Calculated properties

Compound & Symmetry & System & Theory & Remark & Result & experiment \\
\hline
Ruddlesden-Popper Sr2ZrO4 & I4/mmm & at 12 GPa & rVV10 & doubtful & hole mass (harmonic mean over directions) 1.276 m_e & - \\
PdCoOS & R3m & (11-20) plane strained biaxially by +1% & PBE & - & mean Fermi velocity 2.602 10⁵ m/s; energy relative to the unstrained cell 2.647 meV/atom; mean in-plane stress, positive in tension 3.114 GPa & - \\
TiWGe & P-62m & - & PET-OMat-S (machine-learned potential) & - & elastic constant C44 86.85 GPa; Poisson's ratio (Hill average) 0.329; longitudinal speed of sound in a polycrystal 5.145 km/s; transverse speed of sound in a polycrystal 2.595 km/s; elastic Debye temperature 344.4 K & - \\
Ge2OF2 & C2/m & (001) plane strained biaxially by -1.5% & HSE06@PBE & - & theoretical band gap 4.0 eV & - \\
ZnSn & I-4m2 & - & PET-MAD-S 1.6 (machine-learned potential) & - & volume 22 Å³/atom & - \\
Al3PAs2 & Imm2 & - & RPBE & - & volume 23 Å³/atom & - \\
TiZr2TaSe8 & C2/m & - & PBEsol & doubtful: the average over energy may be far from the value at the Fermi level itself, and can even change the other way & density of states within about 0.4 eV of the Fermi level 0.358 states/eV per atom & - \\
Sb4S3Te3 & C2/m & -0.75% biaxial strain in the (100) plane & PBE+D3(BJ) & - & lattice constant a 20.28 Å; lattice constant b 4.041 Å; lattice constant c 6.854 Å; density 5.728 g/cm³; mean distance to the nearest neighbour 2.763 Å; shortest distance from Sb to its first shell of neighbours 2.593 Å & - \\
HfNbTi2O8 & Cmm2 & - & r2SCAN+D3(BJ)-ATM & - & magnetic moment 0.1 μB/atom & - \\
ordered W0.875Mo0.125 & P-4m2 & +1.5% strain applied along the [110] axis & GFN1-xTB (tight binding) & - & energy relative to the unstrained cell 1.771 meV/atom; uniaxial stress, positive in tension 2.001 GPa & - \\
copper(I) selenide (Cu2Se) & F-43m & - & PBEsol & - & volume 15 Å³/atom & volume = 16.60 Å³/atom (diffraction) \\
HfNbS4 & - & sheet, +2% in-plane biaxial strain & LDA & - & density of states within about 0.2 eV of the Fermi level 0.429 states/eV per atom; energy relative to the unstrained cell 8.885 meV/atom; mean in-plane stress, positive in tension 2.025 N/m & - \\
cobalt monoboride (CoB) & Pnma & under 5 GPa pressure & rSCAN & doubtful & density of states within about 0.2 eV of the Fermi level 0.171 states/eV per atom & - \\
RuNiGe4 & R-3m & (10-10) plane strained biaxially by +2% & PET-OMAD-S (machine-learned potential) & - & volume 16 Å³/atom & - \\
ZrNi & Pnma & constrained to the YNi lattice & PBEsol & - & density of states within about 0.2 eV of the Fermi level 1.016 states/eV per atom & - \\
TiTaO4 & Cmmm & - & WC & - & density of states within about 0.2 eV of the Fermi level 0.536 states/eV per atom; spin polarisation near the Fermi level 44.37 %; largest spin moment on one atom 0.443 μB & - \\
PbSiGe2 & P3m1 & -0.75% strain applied along the [0001] axis & LDA & - & theoretical band gap 0.0 eV & - \\
ScGaAl2O6 & R3 & - & PBEsol & - & density 4.636 g/cm³; mean distance to the nearest neighbour 1.899 Å; lattice constant a 4.979 Å; lattice constant c 13.24 Å; mean distance from the Ga site to its 6 nearest neighbours 2.013 Å & - \\
ordered Zr0.5Hf0.5O2 & P4/mmm & - & GW (G0W0 from LDA) & - & theoretical smallest direct gap 5.055 eV & - \\
MgZnAsCl & P3m1 & under 1.5 GPa pressure & LDA & - & volume 22 Å³/atom & - \\
ordered Hf0.5Zr0.5Se2 & I-4m2 & +3% strain applied along the [001] axis & PBEsol & - & mean transverse strain -0.180 % & - \\
PbZnSe2 & R-3m & under 1 GPa pressure & r2SCAN & - & volume 23 Å³/atom & - \\
wurtzite aluminum antimonide & - & (0001) plane strained biaxially by -4.5% & PBE & - & theoretical smallest direct gap 1.104 eV & unstrained AlSb (zincblende, F-43m): smallest direct gap = 2.22 eV (298 K, electroreflectance) \\
MoCo2 & Fd-3m & - & SevenNet-0 (machine-learned potential) & without LO-TO splitting & highest zone-center phonon 397 cm-1 & - \\